Computed values

## alpha-quartz germania (0001), 7.7 Å film
HSEsol results
E_vac − E_VBM: 9.61 eV

## PtS2 [P-3m1], sheet, 2 layers
DFT-PBE results
remark: doubtful: it includes the strain energy of another functional's geometry
energy of cleavage: -0.15 J/m^2

## Janus SnSSe [P3m1]
r2SCAN+D3(BJ) results
remark: doubtful: it includes the strain energy of another functional's geometry
E_f: -0.51 eV per atom

## YScAlInN4 [Pmm2]
PET-MAD-S 1.6 (machine-learned potential) results
remark: doubtful: the cell and its end members may not have kept one structure
energy relative to the composition-weighted average of YScIn₂N₄ and YScAl₂N₄ in their Pmm2 forms: 86.54 meV atom⁻¹

## hexagonal Ga₂InN₃ [P6₃mc]
DFT (r2SCAN) results
calculated width of the largest electronic gap close to E_F: 0.924 eV
calculated electronic gap between occupied and empty levels: 0.924 eV

## orthorhombic SnZr₂SrBa₂O₉ [Cmmm]
B3LYP results
remark: doubtful: it includes the strain energy of another functional's geometry
energy relative to the composition-weighted average of Ba₃Zr₂SnO₉ and Sr₃Zr₂SnO₉ in their Cmmm forms: 0.508 meV atom⁻¹

## triclinic ordered Mg₀.₂₅Zn₀.₇₅Ge₀.₅Si₀.₅N₂ [P1]
DFT-PBE results
avg. distance from Zn to its 4 NNs: 2.076 Å

## monoclinic Sn₄Ni₃ [C2/m]
DFT (LDA) results
mean atomic volume: 17.2 Å^3/atom
experimental value: volume = 17.86 Å³/atom (diffraction)

## triclinic ordered Nb₀.₅Ta₀.₅VSe₄ [P-1]
DFT (r2SCAN) results
density: 6.492 g/cm3
mean nearest-neighbour (NN) spacing: 2.535 Å
a: 6.411 Å
unit-cell parameter b: 6.669 Å
c lattice constant: 6.681 Å
avg. distance from V to its 6 NNs: 2.552 Å

## MgIn3 [I4/mmm], (100) surface, 4.6 Å film
PET-OMat-S (machine-learned potential) results
surface energy per unit area: 0.48 J/m^2

## Au [Fm-3m]
PBE+SOC results
N(E) within ~0.2 eV of E_F: 0.295 states/eV per atom
mean Fermi speed: 13.01 10⁵ m/s

## MoSSe [P-3m1], sheet, 1 layer
hybrid DFT (HSE06) results
remark: doubtful
E_vac − E_VBM: 5.70 eV